Task: estimate the HSE result for Zr2AgAl in P4/mmm, #123 (+1.5% uniaxial deformation along [110], cell otherwise fixed).
Answer: calculated E_gap 0.0 eV

Task: estimate the HSE result for La2Ag2O5 in C2/m, #12 (biaxial ε∥ = -3%, (100) plane).
Answer: calculated E_gap 0.0 eV

Task: estimate the HSE result for AgCuHgPbTe4 in I-4, #82.
Answer: calculated E_gap 0.0 eV

Task: estimate the r2SCAN-L result for CdSn2Se2Te in P3m1, #156 (biaxial ε∥ = -3%, (0001) plane).
Answer: calculated E_gap 0.0 eV

Q: What does SG4 give for Cu2AlInSe4 in I-4, #82?
A: The calculated E_gap is 0.3 eV.

Q: What does HSE give for Ca5AsP7 in Cm, #8?
A: The calculated E_gap is 1.8 eV.

Q: What does GGA-PBEsol give for Sc10CuAu in I4/mmm, #139?
A: The calculated E_gap is 0.0 eV.

Q: What does PBEsol+SOC give for Na2MnSnCl6 in R3, #146 (constrained to the Na2MnSnBr6 lattice)?
A: The calculated E_gap is 2.2 eV.

Q: What does HSE06+D3(BJ) give for Hg2AsI2 in P-1, #2?
A: The calculated E_gap is 2.3 eV.

In experiments on CdSe0.6Te0.4 (hexagonal, P63mc), the band gap is 1.55 eV (film, optical absorption).
Task: estimate the HSE result for Cd5Se3Te2 in Imm2, #44 (biaxial ε∥ = +1.6%, (010) plane).
Answer: calculated E_gap 1.3 eV

Q: What does HSE give for KCaBiI6 in P312, #149 (biaxial ε∥ = +1.6%, (0001) plane)?
A: The calculated E_gap is 3.6 eV.

Q: What does HISS give for MgCu2SiSeTe3 in Cm, #8?
A: The calculated E_gap is 2.0 eV.

Task: estimate the HSE result for Sr2YScAg2Se6 in Cm.
Answer: calculated E_gap 1.3 eV

Q: What does N12-SX give for VRhSn in F-43m, #216?
A: The calculated E_gap is 1.4 eV.

Q: What does GGA-PBEsol give for Hf2Nb7 in C2/m, #12?
A: The calculated E_gap is 0.0 eV.

Task: estimate the AM05 result for InGa3NAs3 in Pm, #6 (biaxial ε∥ = +2%, (010) plane).
Answer: calculated E_gap 0.0 eV

As measured, unstrained GaAs0.2Sb0.8 (alloy, F-43m) has a band gap of 0.68 eV (polycrystal, 300 K, optical).
Q: What does HSE give for Ga5AsSb4 in Cm, #8 (constrained to the In5AsSb4 lattice)?
A: The calculated E_gap is 0.0 eV.

Measurements on Ag2CO3 (P21/m) find a band gap of 2.5 eV (monoclinic).
Task: estimate the HSE result for Ag2CO3 in P21/m.
Answer: calculated E_gap 1.9 eV

In the lab, Al0.5In0.5N (alloy, wurtzite, P63mc) shows an optical gap of 2.56 eV (film, sputtered on sapphire, degenerate n-type 10^20-10^21 cm-3, Burstein-Moss shifted).
Task: estimate the evGW0@r2SCAN result for InAlN2 in R3m, #160 (biaxial ε∥ = -1.6%, (10-10) plane).
Answer: calculated E_gap 2.0 eV

Task: estimate the PBEsol0 result for ZnAlAsO in Pca21.
Answer: calculated E_gap 2.1 eV

Q: What does HSE give for B2NP in P-4m2 (at 6 GPa)?
A: The calculated E_gap is 2.1 eV.

As measured, unstrained Ag3AsO4 (P-43n) has a band gap of 1.55 eV (powder, diffuse reflectance).
Q: What does HSE give for silver arsenate in P-43n, #218 (biaxial ε∥ = +2%, (001) plane)?
A: The calculated E_gap is 1.2 eV.

Task: estimate the HISS result for Gd2Ni2GeSi in P-6m2, #187.
Answer: calculated E_gap 0.0 eV

Task: estimate the HSE result for MoGaSb in I4mm, #107 (constrained to the MoAlSb lattice).
Answer: calculated E_gap 0.0 eV

Task: estimate the HSE result for CsAuF6 in R-3m (-1% biaxial strain in the (0001) plane).
Answer: calculated E_gap 4.7 eV

Task: estimate the GGA-PBEsol result for Mg7S2Se3Te2 in R3m.
Answer: calculated E_gap 1.3 eV

Task: estimate the r2SCANh result for MgCaO2 in R-3m, #166 (biaxial ε∥ = -0.8%, (0001) plane).
Answer: calculated E_gap 5.9 eV

Q: What does r2SCAN+D3(BJ) give for ZrTiSnS6 in P3m1, #156 (+1% [11-20] uniaxial strain)?
A: The calculated E_gap is 0.7 eV.

Task: estimate the DD-RSH-CAM result for Hf2PtS5Se in P3m1, #156 (+2% [1-100] uniaxial strain).
Answer: calculated E_gap 1.3 eV

Measurements on AgAlSe2 (I-42d) find a band gap of 2.55 eV.
Task: estimate the HISS result for silver aluminum selenide in P3m1, #156.
Answer: calculated E_gap 2.3 eV

Q: What does HSE give for NbAsS in Immm, #71 (constrained to the NbPS lattice)?
A: The calculated E_gap is 0.0 eV.

Q: What does WC give for Pt4Pd6LiAu in I4/mmm, #139?
A: The calculated E_gap is 0.0 eV.